Computed values

revPBE gives MnOsCoNi5 in No. 25 a DOS within ~0.2 eV of E$_F$ of 1.165 states/eV per atom, a spin polarisation near the Fermi level of -3.01 % and a maximum atom-resolved spin moment of 3.321 Bohr magnetons.

PBEsol gives Pb$_2$O$_3$ in P2$_1$/c a harmonic average of the effective mass of holes over crystal directions of 2.358 m₀.

When Ru2P (Pnma) is measured, the volume is 13.09 Å³/atom (diffraction). r²SCAN gives Ru$_2$P in Fm-3m a cell volume per atom of 14 Å^3/atom.

PBE+U gives Li$_2$CoSi$_2$O$_6$ in C2/c a net magnetization of 0.3 μB per atom.

HSEsol gives a nanosheet of PtSSe (remark: doubtful: this k-mesh is coarse for a metal) an E$_{vac}$ − E$_F$ of 4.9 eV.

HSEsol predicts that a nanosheet of HfNI (+1% biaxial strain in its plane) has an ionization energy of 5.7 eV.

PBE gives Sr$_2$BiH in P4/mmm a cell volume per atom of 32 Å^3/atom.

HSE06@PBE predicts that a nanosheet of AlTe has a calculated lowest direct band-gap energy E$_{dir}$ of 2.472 eV.

HSE06@PBE predicts that a sheet of Bi2Br3I3 (+2.4% uniaxial strain in its plane, at right angles to a shortest lattice vector) (remark: doubtful) has an EA of 3.9 eV.

In the lab, TlGaTe2 (TlSe type, I4/mcm) shows a Debye temperature of 155 K. PET-OMAD-S (machine-learned potential) predicts that TlGaTe$_2$ in R-3m has a C44 of 18.79 GPa, a Poisson's ratio (Hill) of 0.353, a longitudinal sound velocity v$_l$ (polycrystalline) of 2.816 km/s, an isotropic aggregate V$_S$ of 1.341 km/s and a θ$_D$ from the mean sound velocity of 148.0 K.

r2SCAN+rVV10 gives Ba$_2$SnGeF$_8$ in P4mm an a-axis length of 4.270 Å, a c of 10.61 Å, a calculated density of 5.306 g/cm³ and a mean nearest-neighbour distance of 2.266 Å.

PBEsol predicts that ZrTi$_7$N$_4$ in Cm (+2% biaxial strain in the (001) plane) has a maximum distance from Zr to its first-shell neighbors of 2.201 Å and a relative change in the (001) interplanar spacing of -1.876 %.

rev-vdW-DF2 predicts that In2ClI in Amm2 has a maximum distance from I to its first-shell neighbors of 3.324 Å.

PBEsol+U gives TiGeO$_4$ in Cmmm a Hill shear modulus of 119.8 GPa and an aggregate Young's modulus Y (VRH) of 306.1 GPa.

PBEsol gives Cd$_5$PbSe$_6$ in P-3m1 a formation enthalpy of -0.5 eV/atom.

PBEsol gives MgZnSi$_2$O$_6$ in R3 an average electron effective mass of 0.38 m₀.